GGA-PBE gives KInP2S7 (#5) a calculated band gap E_g of 1.98 eV.

RPBE gives Ba2RuTaO6 (Fm-3m) a calculated band gap E_g of 0.00 eV.

GGA-PBEsol predicts that Pt2Pd3Ge2Si3 (#156) has a calculated band gap E_g of 0.00 eV.

HSE06 hybrid DFT predicts that YbMg2Sb2 (P-3m1) (-0.75% biaxial strain in the (0001) plane) (remark: 4f levels left out) has a calculated band gap E_g of 1.26 eV.

HSE06 hybrid DFT predicts that cubic PbTiO3 (#221) (Pmmm initial structure) has a calculated band gap E_g of 2.72 eV.

r²SCAN+rVV10 gives ordered Ta0.5Nb0.5N (#156) (external pressure of 10 GPa) a calculated band gap E_g of 0.00 eV.

HSE06@PBE predicts that Ga5AlAs6 (#8) has a calculated band gap E_g of 1.06 eV.

HSE06@PBE predicts that a sheet of Bi2S3 has a calculated band gap E_g of 1.69 eV.

In the lab, CuCl (F-43m) shows a band gap of 3.4 eV (4 K). HSE06+D3(BJ) predicts that wurtzite CuCl has a calculated band gap E_g of 2.44 eV.

Measurements on TiAl (P4/mmm) find a band gap of 0 eV (metallic, no gap). GGA-PBE gives TiAl (#156) a calculated band gap E_g of 0.00 eV.

Measurements on unstrained Ba2ZrTiO6 (alloy, Pm-3m) find a band gap of 3.3 eV (diffuse reflectance). HSE06 hybrid DFT gives Ba2ZrTiO6 (#123) (biaxial ε_∥ = -2.4%, (001) plane) a calculated band gap E_g of 3.80 eV.

When GaN (P63mc) is measured, the band gap is 3.4 eV (hexagonal). PBE0@PBE gives alpha-GaN a calculated band gap E_g of 3.86 eV.

r²SCANh gives Al4PAs3 (Pmm2) (-2.4% biaxial strain in the (001) plane) a calculated band gap E_g of 1.88 eV.

HSE06@PBE gives an isolated sheet of NaNbCl6 (+3% in-plane biaxial strain) a calculated band gap E_g of 4.02 eV.

GGA-PBEsol gives an isolated sheet of ordered SnSe0.5Te1.5 (at the lattice parameters of W2SeTe3) a calculated band gap E_g of 0.00 eV.

DFT-LDA predicts that Ba2SrZr3O9 (#65) has a calculated band gap E_g of 3.01 eV.

HSE06@PBE predicts that AgHgSbS3 (#9) has a calculated band gap E_g of 1.99 eV.

GGA-PBE gives an isolated sheet of HfSnS4 a calculated band gap E_g of 0.33 eV.

GGA-PBE gives InGa2As3 (#44) (+1% equibiaxial strain in (010), other strain components zero) a calculated band gap E_g of 0.00 eV.

r²SCANh predicts that Sc2TaNbO8 (#3) (under uniaxial strain of -2.25% in the [001] direction) has a calculated band gap E_g of 5.08 eV.

GGA-PBE gives CoSbO4 (#119) (biaxial ε_∥ = +1.6%, (100) plane) a calculated band gap E_g of 0.00 eV.

HSE06@PBE predicts that Mo4SSeTe6 (#6) (under uniaxial strain of -0.5% in the [010] direction) has a calculated band gap E_g of 0.94 eV.

PBE+D3(BJ) gives NbW3S8 (#25) (under uniaxial strain of -2.4% in the [001] direction) a calculated band gap E_g of 0.00 eV.

Experiment gives Mg0.5Zn0.5O (alloy) a band gap of 4.5 eV (film, metastable solid solution). GW (G0W0@PBE) predicts that ordered Mg0.5Zn0.5O (#160) has a calculated band gap E_g of 3.27 eV.

r²SCAN0 predicts that LiBSe2 (P3m1) (+3% biaxial strain in the (0001) plane, other dimensions held) has a calculated band gap E_g of 1.42 eV.

HSE06@PBE gives CuPt-ordered Ga0.5Al0.5As (#160) (under uniaxial strain of -1.5% in the [1-100] direction) a calculated band gap E_g of 1.31 eV.

GGA-PBE predicts that Ga5AlN6 (#8) (biaxial ε_∥ = -2.4%, (001) plane) has a calculated band gap E_g of 2.12 eV.

rSCAN gives YScGaN3 (#44) a calculated band gap E_g of 1.34 eV.

In the lab, unstrained LiNbO3 (phase not stated) shows a band gap of 4.19 eV (6 K, indirect, optical absorption). HSE06@PBE gives paraelectric LiNbO3 (R-3c) (+3% biaxial strain in the (0001) plane, other dimensions held) a calculated band gap E_g of 4.43 eV.

Experimentally, YNbO4 (C2/c) has an optical gap of 4.3 eV (luminescence excitation spectrum). GW (G0W0@PBE) gives YNbO4 (#115) a calculated band gap E_g of 2.77 eV.

GGA-PBEsol predicts that W2Ag (#65) has a calculated band gap E_g of 0.00 eV.

As measured, AgAsSe2 (rocksalt (B1), Fm-3m) has a band gap of 0.9 eV. HSE06@PBE predicts that AgAsSe2 (#156) has a calculated band gap E_g of 0.77 eV.